Simulation summary

Formula, Space group, System, Functional, Remark, Result, experimental value
the gas-phase ligand exchange NiHCl + SiH4 → NiH2 + SiH3Cl, -, -, CCSD(T)//ωB97X-D3(BJ), "not checked against measurements; the saddle lies below the separated products; a large T1 diagnostic; its basis overbinds saddles with such heavy atoms, so the barrier is probably too low", "activation enthalpy at 298 K (from separated reactants, triplet path) 46.6 kJ/mol", -
amorphous oxide with a metal composition of In:Ga:Zn = 1:1:2, -, "O atom (bonded to 1 Ga and 2 Zn; 3.35 Å from the defect) at interstitial H (charge -1; as a hydroxyl; nearest metals Ga at 2.3 Å, Ga at 2.4 Å, In at 2.8 Å, In at 2.8 Å and Zn at 2.9 Å)", LAK on r2SCAN geometries, "such values missed their lab check; a learned potential made the glass; it may ionize in a larger cell; metals trap two of the electrons, and in HSE06 such forms are almost never as stable as charge +1; includes a lasting rearrangement of the glass", quadrupole coupling C_Q of ¹⁷O 4.23 MHz, -
YAG (Al₅Y₃O₁₂), -, "Cr_{Y}, in the growth that favours it most, with chemical potentials relative to the elements of 0 eV for Cr and -3.94 eV for Y", r2SCAN with HSE06 band edges, not checked against measurements, formation energy with Fermi level at valence band top (charge +2) -0.55 eV; formation energy with Fermi level at valence band top (charge +1) 0.01 eV; formation energy with Fermi level at valence band top (charge 0) 1.72 eV; formation energy with Fermi level at valence band top (charge -1) 5.98 eV; formation energy with Fermi level at valence band top (charge -2) 12.33 eV; formation energy with Fermi level in mid gap 1.72 eV, -
the reaction NH3* + F* → NH2* + HF* on Rh(100), -, -, optB88-vdW//rev-vdW-DF2, the same calculation in rev-vdW-DF2 missed its lab check; a lower minimum lies just before the saddle, activation barrier from the separately adsorbed reactants 0.68 eV, -
am-In₂O₃, -, "O atom (bonded to 4 In; 2.80 Å from the defect) at interstitial H (charge -1; as H on metal; nearest metals In at 2.0 Å, In at 2.1 Å, In at 2.4 Å, In at 2.8 Å and In at 3.3 Å)", r2SCAN, "not checked against measurements; a learned potential made the glass; usually not the lowest form at this charge; without the cell's charged background, about 0.2 eV higher per unit of positive charge; with the core hole its sign may differ", initial-state O 1s binding-energy shift (relative to its element's mean in the defect-free film) -0.37 eV; initial-state O 1s binding-energy shift (relative to the same atom without the defect) -0.12 eV, -
Sc substituting for one Al atom at a depth of 4.1 Å in Al/Co-terminated CoAl(110), -, -, r2SCAN+rVV10 on rescaled rev-vdW-DF2 geometries, the same calculation in rev-vdW-DF2 missed its lab check on pure metals; the slab may have a lower magnetic state, "substitution energy (Sc taken from solid Sc, Al returned to solid Al) 0.93 eV", -
amorphous Ga-Zn-O with Ga:Zn = 1:5, -, "O atom (neighbours Zn at 1.91 Å (which has 4 O), Zn at 1.98 Å (4 O), Zn at 1.98 Å (4 O), Zn at 2.04 Å (4 O)), defect-free, quenched sample 4, 1 eV broadening, energy scale calibrated to ZnO's measured peak", r2SCAN with half a core hole, such values missed their lab check; a learned potential made the glass, onset of the O K-edge absorption (where the cross-section reaches 0.25 Mb) 531.62 eV; centroid of the O K-edge absorption (over 528 to 548 eV) 539.07 eV; peak energy of the O K-edge absorption (1st of 3 peaks) 534.0 eV; peak energy of the O K-edge absorption (2nd of 3 peaks) 539.7 eV; peak energy of the O K-edge absorption (3rd of 3 peaks) 544.4 eV, -
monoclinic ZrO2, P21/c, "Be on Zr's site, net spin 1 μB at charge -1 and 0 μB at charge -2", r2SCAN, it has rearranged away from the named sites; one charge is never the lowest (negative U); from an extrapolated curve; such values missed their lab check, "relaxation energy (charge -1, from the geometry of charge -2) 0.72 eV; Huang Rhys factor (charge -1, from the geometry of charge -2) 17", -
AlH(hfac) adsorbed on Al/Cu-terminated θ-CuAl2(101), -, hfac: hexafluoroacetylacetonate, optB88-vdW//rev-vdW-DF2, the same calculation in rev-vdW-DF2 missed its lab check, "formation energy (against Al(s), H2O(g), CH4(g), HF(g) and H2(g)) 6.05 eV", -
"thermal ALD of CuAl on Al/Cu-terminated η2-CuAl(001) (axes b < c < a) from [Cu(Me-amd)]2, then Al(CH3)3", -, "doses: 10 Pa for 2 s then 100 Pa for 10 s, with 5 s purges, Me-amd: N,N'-dimethylacetamidinate", a mean-field microkinetic model on r2SCAN+rVV10//rev-vdW-DF2 (worse than guessing on published processes), "this model missed its lab check; growth from the precursor alone may be false; the precursor already loosens a ligand as it lands; the model has no sink for the precursor's carbon, so any that stays limits growth; saturation is unsure, as dense layers rebuild the surface; self-limited growth, off the film's composition", net Al growth per cycle (100 °C) 0.022 atoms/nm²; net Cu growth per cycle (100 °C) 0.35 atoms/nm², -
W, "Im3̄m, No. 229", -, RPBE, -, volume 16.4 Å³/atom, volume = 15.85 Å³/atom (diffraction)
wurtzite BeO, "P6₃mc, No. 186", Crᵢ, r2SCAN, -, "distance from the Cr atom to its nearest neighbour, O (charge +4) 1.82 Å; distance from the Cr atom to its nearest neighbour, O (charge +3) 1.88 Å; distance from the Cr atom to its nearest neighbour, O (charge +2) 1.90 Å; distance from the Cr atom to its nearest neighbour, O (charge +1) 1.97 Å; distance from the Cr atom to its nearest neighbour, O (charge -2) 1.87 Å; distance from the Cr atom to its nearest neighbour, Be (charge -3) 1.79 Å", -
baddeleyite-type HfO₂, -, "Mg_{Hf}–Ti_{Hf} pair, charge -1, spin 1/2, about C1 symmetry, nucleus: O with 3 Hf at 2.05 to 2.19 Å, 2.61 Å from the atom with the most spin", PBEsol on HSE06 geometries, this charge is never the stable one, isotropic ¹⁷O hyperfine coupling a -11.0 MHz; axial ¹⁷O hyperfine coupling b (A∥ = a + 2b) -15.8 MHz; net spin on the atom (in its Voronoi cell) 0.101 electrons, -
Q³ α-cristobalite SiO₂(101) surface (4.9 SiOH nm⁻²), -, "band of the O-H stretch of weakly hydrogen-bonded OH bonded to Si (the lower in wavenumber of 2 such; one mode per cell) at the reacting site before the step O-H* + Si(nPr)Cl3 → O-SiCl3* + C3H8, 1.6 nm² cell", PBEsol, not checked against measurements, "infrared intensity (per cell, field normal to the surface) 15 km/mol", -
the gas-phase ligand exchange IrCl3 + SiH2I2 → IrCl2I + SiH2ClI, -, -, ωB97X-D3(BJ), -, Ir-Cl distance (reacting bond in the first reactant) 2.18 Å; Ir-Cl Mayer bond order (reacting bond in the first reactant) 1.14; Hirshfeld charge on the Ir in the first reactant 0.28 e; Si-I distance (reacting bond in the second reactant) 2.41 Å; Si-I Mayer bond order (reacting bond in the second reactant) 1.18; Hirshfeld charge on the Si in the second reactant 0.24 e, -
the reactant complex of the gas-phase silylation SnCl2 + SiH2Cl2 → Sn(SiHCl2)Cl + HCl, -, singlet, ωB97X-D3(BJ), -, entropy at 298 K and 1 bar relative to the separated reactants -146.5 J/(mol K); Sn-Cl distance (additional bond between the two reactants) 3.02 Å; Sn-Cl Mayer bond order (additional bond between the two reactants) 0.21; total Hirshfeld charge on the first reactant's atoms -0.07 e, -